ε-titanium hydride
functional: PET-MAD-S 1.6 (machine-learned potential)
remark: doubtful: it relaxed to a cell whose proportions differ from the given one's by over 8%
volume: 7.2 A^3/atom
measured: volume = 7.25 Å³/atom (diffraction)

TiGe (P6_3/mmc)
functional: PET-OMAD-S (machine-learned potential)
volume: 20.9 A^3/atom